First-principles data

## Co1 Fe6 Sn1 (space group R-3m)
r²SCAN results
V/N: 12.7 Å³/atom

## CaPtSi (space group P213), spin-orbit: if heavy
the Boltzmann equation for a metal (r2SCAN, scaled by Ziman's formula, with PBEsol's spin-orbit correction) results
phonon-limited resistivity at 77 K from the Ziman formula (r2SCAN, including any spin-orbit correction): 4.85 μΩ-cm

## Br4 Cl2 Ge1 Hf1 (space group P1)
Meep, on r2SCAN with the gap of HSE06 results
WGP extinction ratio at 193 nm: 31.6 dB
TM transmittance of the wire-grid polarizer at 193 nm: 30 %

## S1 Te2 Zn3 (space group P21)
r2SCANh results
calculated direct band gap: 2.44 eV
calculated Eg^SOC: 2.27 eV
crystal density: 5.29 g/cm³
decomposition energy (negative if stable): 38 meV per atom

## Ge4 La3 N11 Si2 (space group P4bm)
r²SCAN results
net magnetic moment μ: 0.00 Bohr magnetons per atom

## BeGeN2 (space group P41212)
perturbation theory (r2SCAN) results
electronic relative permittivity εel provided to AMSET: 4.8

## Zr2WC3 (space group P-3m1)
r²SCAN results
V/N: 12.0 Å³/atom

## C5 N3 Nb4 Ti4 (space group R-3m), spin-orbit: if heavy
r²SCAN results
r2SCAN logarithmically averaged phonon energy ħω_log, with the spin-orbit coupling correction if any: 30.4 meV
intrinsic London penetration depth from r²SCAN, with any correction for spin-orbit coupling: 45 nm
r2SCAN superconducting coherence length in the clean limit, including any spin-orbit correction: 50 nm
relative spread of the superconducting gap over the Fermi surface (r2SCAN, with any SOC correction): 31 %
λep⟨(ħω)²⟩ in r²SCAN, including any correction for spin–orbit coupling: 1203 meV²

## Al1 As1 Be1 Te1 (space group R3m), bands: hse06, direction: fastest, kelvin: 300, field: 100, length: 50
ensemble Monte Carlo (on r2SCAN's valleys corrected by HSE06) results
longitudinal electron mobility (∥ E, Monte Carlo): 350 cm²/(V s)

## Mo1 V4 (space group R-3m)
r²SCAN results
crystal density: 7.23 g/cm³
crystal binding energy relative to isolated atoms: 4.93 eV atom⁻¹
density of states at the Fermi energy: 1.23 per eV per atom

## In1 O6 Sn1 Ta1 (space group P312)
DD-r2SCANH with spin-orbit coupling results
lowest direct band-to-band transition energy minus band gap in DD-r2SCANH: 0.03 eV

## 2H delafossite copper(I) aluminate, temperature: 300
Boltzmann equation in r2SCAN results
directionally averaged lattice thermal conductivity κL at 300 K from the r2SCAN phonon BTE: 64.24 W m-1 K-1
300 K lattice thermal conductivity (LTC) in the lowest-κ direction from r2SCAN Boltzmann transport calculations: 55.78 W m-1 K-1
κph anisotropy ratio (max/min, 300 K, r2SCAN-BTE): 1.46
mean relative spectral width of the phonon modes at 300 K from Boltzmann transport theory at the r²SCAN level: 1.90 %
Wigner coherence term as a fraction of the total lattice thermal conductivity at 300 K (r2SCAN, Boltzmann transport): 0.34 %
expt.: CuAlO2 (delafossite, R-3m): thermal conductivity = 3.5 W/(m K) (298 K)

## N5 O1 P1 Si3 (space group Pc)
first-order quasi-harmonic phonons in HSE06 (with r2SCAN's k-mesh correction) results
quasi-harmonic atomic volume at 300 K (HSE06): 11.65 Å³/atom
degree of cancellation of the positive part of the thermal expansion by negative-γ phonon modes at 300 K with the HSE06 hybrid functional: 61 %

## C3 Cl2 Nb2 Ti2 (space group R-3m)
vdW-DF3-opt2 results
net magnetic moment μ: 0.00 Bohr magnetons per atom

## 1T'''-MoS2 (space group P31m), (2-1-13) surface
r2SCAN+rVV10 results
γ_surf: 0.51 J m-2

## CaNd3Te4 (space group R-3m)
r²SCAN results
ΔHf: -1.73 eV atom⁻¹

## Ba1 O4 Tl1 V1 (space group Pnma)
r²SCAN results
calculated band-gap energy: 3.83 eV

## NbF3 (space group Pm-3m)
r²SCAN results
max. atomic moment: 1.04 μB
magnetisation μ0M: 0.33 T
abs(P(EF)): 100 %
energetic preference for ferromagnetism over the lowest-lying alternative ordering: 18 meV per magnetic atom

## KNi2CoO6 (space group C2/m), (001) surface, no spin
r2SCAN+U results
E_vac − E_VBM: 3.45 eV

## Heusler MgNi2Sb
r²SCAN results
V/N: 14.3 Å³/atom
expt.: volume = 13.84 Å³/atom (diffraction)

## lithium metatitanate (space group R-3c)
HSE results
ion-clamped dielectric constant: 4.99
lowest optical phonon frequency ω_opt(Γ): -139 1/cm
maximum phonon frequency ω_max at Γ (with NAC): 828 1/cm

## O12 Y1 Zr5 (space group P1)
r²SCAN results
V/N: 11.8 Å³/atom

## I6 Nb1 Tl1 (space group R3), (10-10) facet
r2SCAN+rVV10 results
γ_surf: 0.19 J m-2

## copper(I) phosphate (space group P-3m1)
HSE results
calculated band-gap energy: 1.88 eV